| crystal | space group | system | functional | remark | calculated bandgap energy [eV] | experimental value |
|---|---|---|---|---|---|---|
| ScTiP (001) surface | P4/nmm, No. 129 | film thickness 14.1 Å | HSE06 hybrid DFT | - | 0.00 | - |
| Mn2CoNi | I-4m2 | (100) surface, 7.0 Å film | r2SCAN meta-GGA | - | 0.00 | - |
| YbGa2Al2 (100) surface | I4/mmm, No. 139 | film thickness 8.3 Å | DFT (PBEsol) | - | 0.00 | - |
| Hf2S3Se | Pm | - | rVV10 | - | 0.84 | - |
| Pd3Ni (100) surface | I4/mmm, No. 139 | film thickness 5.7 Å | MS1 | - | 0.00 | - |
| LaZnPO (101) surface | P4/nmm, No. 129 | film thickness 3.6 Å | HSE06 hybrid DFT | - | 2.63 | bulk LaZnPO (P4/nmm): band gap 1.5 eV (approximate) |
| SrH4N2 (110) surface | I4_1/amd, No. 141 | film thickness 7.7 Å | r2SCAN meta-GGA | - | 2.98 | - |
| WPtAu (100) surface | P4/nmm, No. 129 | film thickness 6.9 Å | HSEsol | - | 0.00 | - |
| CoPSe (cobalt phosphoselenide) | Pca2_1, No. 29 | (100) facet, film thickness 11.0 Å | DFT (PBEsol) | doubtful: the gap is so narrow that the bands may be crossed or inverted | 0.10 | - |
| Mg2Pd3Sb | P-3m1 | - | HSE06 hybrid DFT | - | 0.00 | - |
| PtNi2Cu3 | P-6m2 | (11-20) surface, 7.7 Å film | HSE06 hybrid DFT | - | 0.00 | - |
| ZrPd2Al5 (100) surface | I4/mmm, No. 139 | film thickness 10.2 Å | r²SCAN+D3(BJ)-ATM | - | 0.00 | - |
| CuInTe2 (copper indium telluride) | Pmn2_1, No. 31 | (100) facet, film thickness 8.8 Å | DFT (PBEsol) | - | 0.50 | bulk CuInTe2 (I-42d): band gap 0.95 eV |
| TaRh3 (0001) surface | P6_3/mmc, No. 194 | film thickness 19.9 Å | r²SCAN+D3(BJ) | - | 0.00 | - |
| CoAu2Zn5 (100) surface | I4/mmm, No. 139 | film thickness 7.9 Å | HSEsol | - | 0.00 | - |
| MgTiIrAl (110) surface | F-43m, No. 216 | film thickness 4.4 Å | v2-sregTM | doubtful: the gap is so narrow that the bands may be crossed or inverted | 0.02 | - |
| LiSbS (100) surface | P2_1/m, No. 11 | film thickness 8.8 Å | HSE06 hybrid DFT | - | 1.08 | - |
| SiSbTe3 | R-3, No. 148 | sheet, 2 ML | optPBE-vdW | - | 0.81 | bulk SiSbTe3 (R-3): band gap 0.6 eV (powder, optical absorption edge) |
| TiCoSi4 | R-3m, No. 166 | - | HSEsol | - | 0.00 | - |
| ZrCu2Si2 | I4/mmm, No. 139 | - | HSE06 hybrid DFT | - | 0.00 | - |
| ThPtIn (10-10) surface | P-62m, No. 189 | film thickness 19.5 Å | N12 | - | 0.00 | - |
| Nb2Au | I4/mcm, No. 140 | - | v2-sregTM | - | 0.00 | - |
| ZrPd5In4 (101) surface | P4/mmm, No. 123 | film thickness 9.8 Å | HSE06 hybrid DFT | - | 0.00 | - |
| Au2In | - | (101) film, around 9 angstroms thick, outermost indium swapped out for copper | HSE12 | - | 0.00 | - |